Computed values

Calculations on Rb2CaMgSb2 in P-4m2 with r2SCAN+D3(BJ) yield a mean atomic volume of 36 A^3/atom. Calculations on ordered NaAl0.5Ga0.5S2 in I-4 with DFT-r2SCAN yield a wavenumber of the lowest-lying optical phonon at the Brillouin zone centre (negative if imaginary) of 95.48 cm-1, a direction-averaged optical dielectric constant of 4.019, a n∞ (orientational average) of 2.005 and an optical anisotropy Δn (ne − no) of 0.002. Calculations on CsAg2F3 in Immm with vdW-DF3-opt2 yield a mean atomic volume of 19 A^3/atom. Calculations on matlockite-type BaFI in P4/nmm with DFT-HSE06 yield a computed E_gap of 5.2 eV. With DFT-PBEsol, we obtain for RhGeO4 in Cmmm (under uniaxial strain of +2% in the [010] direction) a mean atomic volume of 10 A^3/atom. Calculations on Mg2CdHgZn2Te6 in P2 ((001)-plane biaxial strain: +1.2%) with DFT-PBEsol (remark: without LO-TO splitting) yield an ω_max(Γ) of 257 cm-1. Calculations on Zr3Zn2Sn in P4/mmm with DFT-HSE06 yield a computed E_gap of 0.0 eV. With DFT-HSE06, we obtain for Ba2TaSnO6 in P4/mmm (under uniaxial strain of +0.75% in the [110] direction) a near-Fermi-level density of states (DOS, window half-width ≈ 0.2 eV) of 0.076 states/eV per atom, a strain energy Es of 0.555 meV per atom and a uniaxial stress σ (positive in tension) of 1.627 GPa. With DFT-r2SCAN, we obtain for Cr2ZnB in P63/mmc a mean atomic volume of 11 A^3/atom. Calculations on ordered Sr0.5Ba0.5O2 in C2/m with DFT-PBEsol yield a total (electronic + ionic) dielectric constant of 16. In the lab, Ga0.25Al0.75N (alloy, wurtzite, P63mc) shows a band gap of 5.25 eV (film, 300 K, deep-UV photoluminescence). Calculations on ordered Ga0.25Al0.75N in Pm with PBEsol+D3(BJ) yield a computed E_gap of 3.5 eV. Calculations on BaAu2O4 in I41/a (+1.2% uniaxial strain along [001]) with DFT-PBEsol yield a computed E_gap of 1.5 eV. Calculations on Ag2ZnSiO4 in Pc (-0.5% uniaxial strain along [001]) with DFT-HSE06 yield a wavenumber of the lowest-lying optical phonon at the Brillouin zone centre (negative if imaginary) of 45.97 cm-1. As measured, ZnS0.2Se0.8 (P63mc) has a band gap of 2.84 eV (nanostructure, UV-vis absorption edge). With HISS, we obtain for Zn5SSe4 in I-4 a computed Eg^dir of 3.040 eV. Calculations on TaPt in Cmcm with DFT-r2SCAN yield a near-Fermi-level density of states (DOS, window half-width ≈ 0.2 eV) of 0.807 states/eV per atom, an average electron speed at the Fermi level of 3.314 10⁵ m/s, a direction-averaged Drude plasma frequency of 4.523 eV, a mean ρ0 × λ over crystal directions of 11.73 10⁻¹⁶ Ω m² and a structural energy difference relative to the P4/mmm form of 93.28 meV per atom. As measured, unstrained CdS (sphalerite, F-43m) has a band gap of 2.42 eV (298 K). With DD-PBE0, we obtain for zinc-blende CdS in F-43m ((111)-plane biaxial strain: +2%) a computed Eg^dir of 1.929 eV. Calculations on Na2ZrBr6 in Fm-3m with DFT-r2SCAN yield a mean atomic volume of 32 A^3/atom. In the lab, Ga (Cmcm) shows a volume of 18.63 Å³/atom (220 K, diffraction). With BEEF-vdW, we obtain for Ga in R-3m a mean atomic volume of 24 A^3/atom. With GW (G₀W₀@PBEsol), we obtain for Li3NbO4 in I4/mmm (under 3 GPa) a computed E_gap of 2.8 eV. Calculations on BeCuAgGeSe4 in I-4 with HISS+SOC yield a computed E_gap of 1.0 eV. With DFT-r2SCAN, we obtain for ordered Mg0.75Zn0.25O in Pm-3m a lattice parameter along the a axis of 4.218 Å, a ρ_calc of 4.475 g/cm3, an average nearest-neighbor distance of 2.109 Å, a smallest first-neighbour distance of oxygen of 2.109 Å and a longest O–neighbour distance in the first coordination sphere of 2.109 Å. With RPA@r2SCAN, we obtain for Ta2GaB in R3m a ΔEf of -0.5 eV per atom. With DFT-HSE06, we obtain for MgGe2S2Se in Immm a ΔEf of -0.5 eV per atom. With SevenNet-0 (machine-learned potential), we obtain for CsLuInF7 in Amm2 a ΔEf of -3.3 eV per atom. With B3PW91, we obtain for K2HfTeO6 in Fm-3m (under uniaxial strain of -1.2% in the [001] direction) a computed Eg^dir of 4.607 eV. Calculations on cinnabar (HgS) in P3221 ((0001)-plane biaxial strain: +1%) with r2SCAN+D3(BJ) yield a wavenumber of the lowest-lying optical phonon at the Brillouin zone centre (negative if imaginary) of 36.47 cm-1. As measured, Te (P3221) has a highest zone-centre phonon of 142 cm⁻¹ (Raman). With DFT (LDA), we obtain for Te in P41 (remark: without LO-TO splitting) an ω_max(Γ) of 151 cm-1. Calculations on ordered Ga0.25Al0.75P0.5Sb0.5 in R3m with DFT (LDA) yield a ΔEf of -0.2 eV per atom. Calculations on ScTiNbAu in P4mm with DFT-PBEsol yield a mean atomic volume of 18 A^3/atom. Calculations on ordered ZnS0.5Te0.5 in P3m1 (+3% strain along [0001], no Poisson relaxation) with DFT (LDA) yield a strain energy Es of 7.960 meV per atom and a uniaxial stress σ (positive in tension) of 3.584 GPa. With DFT-r2SCAN, we obtain for BaPtZn in Cmcm a mean atomic volume of 26 A^3/atom. Calculations on ordered NiTe0.25S0.75 in Pm (cell parameters taken from Be4TeS3) with DFT-HSE06 yield a computed E_gap of 0.0 eV.